Simulation summary

Formula	Symmetry	System	Method	Volume [Å³/atom]	measured
Al3GaAs4	P2/m	-	r2SCAN+rVV10	18.2	-
ZrTe	P4/nmm	-	r2SCAN+D3(BJ)-ATM	25.4	ZrTe (P-6m2): volume = 23.68 Å³/atom (diffraction)
HfSiC2	Pmc2_1	-1.2% biaxial strain parallel to (001)	PET-OMAD-S (machine-learned potential)	12.3	-
MoSrF6	C2/m	-	DFT-PBEsol	14.4	-
W3Mo2N5	P-6m2	-	PET-MAD-S 1.6 (machine-learned potential)	10.1	-
Sr4O2IBr3	Cm	-	DFT-r2SCAN	28.7	-
In2Ag2GeO6	C2/m	-	B3LYP	15.2	-
InIrZrMg	F-43m	-1.5% strain applied along the [110] axis	DFT (LDA)	17.1	-
Os2LuSi2	I4/mmm	-	DFT-PBEsol	16.0	-
monoclinic Cu2GeS3	Cc	-	DFT-r2SCAN	18.3	-
La2CP3	Imm2	-	DFT-r2SCAN	20.7	-
Ag2CdGeS2Se2	C2	-	DFT-HSE06	24.9	-
V3Ag4	P6/mmm	-	DFT (LDA)	14.7	-
TiTaHf2N2	Amm2	-	DFT-r2SCAN	14.1	-
Cu3Si	Pm-3m	-	vdW-DF-C09	11.7	-
Pb3GeSi10	R3m	-	DFT-r2SCAN	24.1	-